With PBE+D3, we obtain for Cd on the Na site (Cd(Na)) in cubic NaLi7O4 (P-43m, No. 215) (1 out of 4) (remark: doubtful: it includes the strain energy of another functional's geometry) a substitution energy of 3.09 eV.

Calculations on Ti on the Sc site (Ti(Sc)) in trigonal Sc2Ge2S5 (P-3m1, No. 164) (1 out of 8) with rev-vdW-DF2 (remark: doubtful) yield a net spin magnetization integrated over the cell of 1 μ_B and a largest on-site spin moment of 0.652 μ_B.

With HSE, we obtain for a neutral S-on-Mo antisite (next to 6 S) in Mo2S3Se (P3m1) (24-atom cell) (remark: doubtful: the moment doesn't fit the electron count, so bands are partly filled on this k-mesh) a calculated HOMO-LUMO gap of 0.000 eV, a net spin magnetization integrated over the cell of 1.5 μ_B and a largest on-site spin moment of 0.276 μ_B.

As measured, Zr2Ag (I4/mmm) has a volume of 21.08 Å³/atom (diffraction). Calculations on Zr2Ag (I4/mmm) with r²SCAN yield a volume of 21.3 Å3/atom.

With LDA, we obtain for the (010) surface of Cd2HgSTe2 (Imm2) (6.7 Å film) a γ_surf of 0.36 J m⁻².

With GGA-PBE, we obtain for tetragonal Cd3F2Br4 (I4/mmm, No. 139) a GH of 9.10 GPa, an aggregate Young's modulus Y (VRH) of 24.48 GPa, a C11 of 39.44 GPa, a C12 of 18.99 GPa and a C13 of 10.47 GPa.

Calculations on Mn substituting for Fe in marcasite-type FeSe2 (Pnnm) (1 in 8) with GGA-PBE (remark: doubtful) yield a net spin magnetization integrated over the cell of 1 μ_B and a largest on-site spin moment of 1.470 μ_B.

With r²SCAN, we obtain for a neutral missing W atom (v(W)) (8-fold site) in orthorhombic NbW3 (Cmmm, No. 65) (36-atom host supercell) a density of electronic states g(E) within roughly 0.4 eV on either side of the Fermi level of 0.552 states/eV per atom.

Measurements on ZrN (Fm-3m) find a work function of 3.9 eV. With AM05, we obtain for the (110) surface of rock-salt ZrN (Fm-3m) (11.3 Å film) a vacuum work function of 2.15 eV.

Experiment gives MgTi2O5 (Cmcm) a band gap of 3.4 eV (pseudobrookite). With GGA-PBE, we obtain for pseudobrookite MgTi2O5 a calculated electronic band gap of 2.83 eV.

Calculations on the (001) face of monoclinic AgP2 (P2_1/c, No. 14) (7.1 Å thick film) with GGA-PBEsol yield a γ_surf of 1.11 J m⁻².

With GGA-PBE, we obtain for trigonal Ta6C2N (P312, No. 149) a density of electronic states g(E) within roughly 0.2 eV on either side of the Fermi level of 0.315 states/eV per atom.

With PET-OMat-S (machine-learned potential), we obtain for the (11-20) surface of MgCdZn3S5 (R3m) (5.8 Å film) a γ_surf of 0.41 J m⁻².

Calculations on a neutral missing W atom (v(W)) (next to 2 Mo, 2 Ta and 4 W) in monoclinic TaW5Mo2 (Pm, No. 6) (32-atom host supercell) with r2SCAN+D3(BJ)-ATM yield a density of electronic states g(E) within roughly 0.4 eV on either side of the Fermi level of 0.502 states/eV per atom.

Calculations on the (110) face of tetragonal NbP (I4_1md, No. 109) (5.9 Å thick film) with LDA yield a vacuum work function of 4.18 eV.

Calculations on the (101) surface of TlGaTe2 (I4/mcm) (5.3 Å film) with LAK yield an electron affinity χ of 3.88 eV.

With r²SCAN, we obtain for the (100) face of orthorhombic TaNbN2 (Imm2, No. 44) (5.8 Å thick film) (remark: doubtful: it includes the strain energy of another functional's geometry) a γ_surf of 3.31 J m⁻².

Calculations on a (001)-oriented film of ZnSnO3 (about 12 Å thick, with sulfur in place of the outermost oxygen) with GGA-PBEsol yield an electron affinity χ of 5.71 eV.

Calculations on a neutral missing S atom (v(S)) in rhombohedral MnS (R-3m, No. 166) (28-atom host supercell) with GGA-PBEsol yield a mean outward relaxation of the nearest neighbours around the defect of -0.242 Å and a largest host-atom relaxation distance of 0.656 Å.

In the lab, SiO2 (amorphous) shows an ionisation energy of 9.4 eV. Calculations on the (110) face of stishovite (SiO2) (P4_2/mnm, No. 136) (14.8 Å thick film) with r²SCAN yield an ionisation energy of 8.26 eV.

Calculations on a neutral missing Mo atom (v(Mo)) (site 3 of 5) in monoclinic WMo7N8 (Cm, No. 8) (32-atom host supercell) with GGA-PBE yield a mean outward relaxation of the nearest neighbours around the defect of -0.006 Å and a largest host-atom relaxation distance of 0.168 Å.

With GGA-PBE, we obtain for the (001) face of monoclinic TiW (P2_1/m, No. 11) (5.1 Å thick film) a vacuum work function of 2.75 eV.

Calculations on Sn2GeSeTe2 (P3m1) with GGA-PBEsol yield a calculated smallest direct gap of 0.205 eV.

Calculations on orthorhombic CdSbS2Cl (Pnma, No. 62) with HSE yield a calculated smallest direct gap of 2.462 eV.

Calculations on P substituting for C (next to 3 Nb and 3 Ta) in TaNbC2 (P-6m2) (under +1.5% of biaxial strain in the (0001) plane, 6.25% P) with GGA-PBE yield an a-axis length of 3.101 Å, a length of lattice vector c of 11.57 Å, a doped-site bond distance d_avg, averaged over the 6 nearest neighbours of 2.439 Å and a change in average atomic volume of 1.218 %.

With GGA-PBE, we obtain for the (11-20) face of trigonal Ga3PAs2 (P3m1, No. 156) (9.9 Å thick film) an ionisation energy of 4.92 eV.

With GGA-PBE, we obtain for N on the O site (N(O)) in calcite-type GaBO3 (with 16.7% nitrogen) (remark: doubtful) a calculated HOMO-LUMO gap of 0.900 eV.

With WC, we obtain for Mg3ZnSe4 (P-43m) an E_f of -1.07 eV atom⁻¹.

With r²SCAN, we obtain for the (001) surface of Ta2NbSi6 (C222) (13.1 Å film) (remark: doubtful: it includes the strain energy of another functional's geometry) a γ_surf of 2.54 J m⁻².

With GGA-PBE, we obtain for the (010) surface of Cd3ZnS2Se2 (Cm) (4.2 Å film) a γ_surf of 0.23 J m⁻².

Calculations on monoclinic Bi2Sb2STe2Se3 (Pm, No. 6) with PET-OMAD-S+D3(BJ) (machine-learned potential) yield a GH of 22.72 GPa, an aggregate Young's modulus Y (VRH) of 58.38 GPa, a highest Γ-point phonon frequency of the simulation cell of 225.1 1/cm and a mixing energy relative to Bi2Sb2STe5 and Bi2Sb2SSe5 in the Pm structure of 13.05 meV per atom.

With r²SCAN, we obtain for a neutral missing N atom (v(N)) in willemite-II Si3N4 (I-43d, No. 220) (28-atom host supercell, Si-rich regime) an E_f of 3.83 eV.